Simulation summary

Compound	Space group	Case	Functional	Remark	Result	experiment
K4I3Cl	Pm-3m	-	PBE	-	harmonic mean of the directional hole effective masses 1.185 m_0; Voigt–Reuss–Hill shear modulus 6.19 GPa; VRH-averaged elastic modulus E 15.73 GPa; max. Γ phonon freq. (computed cell) 114.9 cm⁻¹; Voigt-Reuss-Hill Poisson ratio ν$_{VRH}$ 0.271; longitudinal sound velocity v$_l$ (polycrystalline) 2.681 km s⁻¹	-
LaPb$_3$Te$_4$	Pm$\bar{3}$m, #221	-	PBEsol	doubtful	average DOS within approximately ±0.4 eV of the Fermi level 0.481 states/eV per atom; LaTe–PbTe mixing energy (Fm$\bar{3}$m endmembers as reference) 40.18 meV per atom	-
stishovite (SiO2)	P42/mnm	-1.2% uniaxial strain along [110]	PBEsol	-	average transverse strain 0.128 %	-
cubic SrCl$_2$	-	-	r2SCAN	-	calculated band gap E$_g$ 5.93 eV	band gap = 7.5 eV
gamma-VH$_2$	Fm$\bar{3}$m, #225	-1.5% isotropic strain within the (001) plane	vdW-DF-cx	-	calculated band gap E$_g$ 0.00 eV	-
cubic Rb$_2$Te	-	-	PBE0	-	calculated E$_g$ (direct) 3.648 eV	-
Na	Im-3m	-	PBEsol	-	second-order elastic constant C$_{44}$ 6.22 GPa; Voigt-Reuss-Hill Poisson ratio ν$_{VRH}$ 0.342	C44 = 4.2 GPa (300 K), Poisson's ratio = 0.34 (bcc, 298 K, annealed)
ScGaAl$_2$N$_4$	P4mm, #99	under uniaxial strain of +2% in the [001] direction, other dimensions fixed	PBEsol	-	total energy per atom referenced to zero strain 3.951 meV per atom; applied uniaxial stress (σ > 0 for tension) 6.788 GPa	-
NiCuAl	P3m1, #156	-	PET-OMat-S (machine-learned potential)	-	E$_f$ -0.15 eV per atom	-
galena (PbS)	-	-	PBEsol	-	Voigt–Reuss–Hill shear modulus 33.25 GPa; VRH-averaged elastic modulus E 84.30 GPa; second-order elastic constant C$_{11}$ 149.4 GPa; second-order elastic constant C$_{12}$ 15.93 GPa; second-order elastic constant C$_{44}$ 20.02 GPa	shear modulus = 33 GPa (cubic, polycrystal, 293 K), Young's modulus = 83.3 GPa (galena, isotropic mean value for mineral), C11 = 127 GPa (rock salt, 300 K), C12 = 29.8 GPa (cubic), C44 = 24.8 GPa (cubic)
MoTaCN	P4/mmm, #123	-	PBEsol	-	compression modulus 352 GPa	-
rock salt MgS	Fm$\bar{3}$m, #225	ε_[001] = +1%, uniaxial	HSE06@PBE	-	calculated E$_g$ (direct) 4.870 eV	-
CdHgS2	P3m1	-	r²SCAN+D3(BJ)	-	E$_f$ -0.52 eV per atom	-
cubic BAs	-	ε_[111] = +4.5%, uniaxial	PBEsol on HSE06 bands + SOC	-	orientation-averaged electron mobility at 300 K 420.3 cm²/Vs; μ$_n$ (∥ stress, 300 K) 593.8 cm²/Vs; average μ$_e$ perpendicular to the stress direction at T = 300 K 333.5 cm²/Vs; μ$_p$ at 300 K (isotropic average) 4073 cm²/Vs; longitudinal hole mobility μ$_h$ (along the stress, T = 300 K) 1476 cm²/Vs; mean hole mobility transverse to the applied stress at 300 K 5372 cm²/Vs	-
CaRu2P2	I4/mmm	-	PBEsol	-	average volume per atom 15.7 Å^3/atom	-
TiBr2	Fm-3m	-	PET-OMat-S (machine-learned potential)	without LO-TO splitting	highest-frequency Γ mode without LO–TO splitting 158 cm⁻¹	-
RhNiAl$_2$	P4/mmm, #123	-	PBEsol	without LO-TO splitting	highest-frequency Γ mode without LO–TO splitting 402 cm⁻¹	-
D03 Cu$_3$Al	-	-	LDA	-	average DOS within approximately ±0.2 eV of the Fermi level 0.266 states/eV per atom; average Fermi velocity 11.84 10⁵ m/s	-
alpha-Mg$_3$Sb$_2$	-	-	PET-OMat-S (machine-learned potential)	-	average volume per atom 26.5 Å^3/atom	volume = 26.18 Å³/atom (diffraction)
antifluorite Na$_2$Se	Fm$\bar{3}$m, #225	-	PBE+D3(BJ)	-	calculated band gap E$_g$ 2.14 eV	-
HfVMoC$_2$	R3m, #160	-	PBEsol	-	in-plane ρλ product 16.40 10⁻¹⁶ Ω m²; ρλ figure of merit for c-axis transport 17.98 10⁻¹⁶ Ω m²; Voigt-Reuss-Hill Poisson ratio ν$_{VRH}$ 0.254; longitudinal sound velocity v$_l$ (polycrystalline) 6.597 km s⁻¹; transverse sound velocity v$_t$ of the polycrystalline aggregate 3.791 km s⁻¹; elastic-constant Debye temperature T$_D$ 550.5 K	-
BaAlGeH	P3m1, #156	-2% isotropic strain within the (0001) plane	BLYP	-	total energy per atom referenced to zero strain 6.987 meV per atom; half-trace of the in-plane stress tensor (compression negative) -2.469 GPa	-
Sc$_3$InB	Pm$\bar{3}$m, #221	constrained to the Sc$_3$InN lattice	PBEsol	-	average DOS within approximately ±0.2 eV of the Fermi level 0.930 states/eV per atom	-
GaAl$_2$N$_3$	P3m1, #156	-	PBEsol	-	calculated E$_g$ (direct) 2.953 eV	GaAl2N3 (alloy, P63mc): band gap = 4.87 eV (film, optical transmittance and reflectance)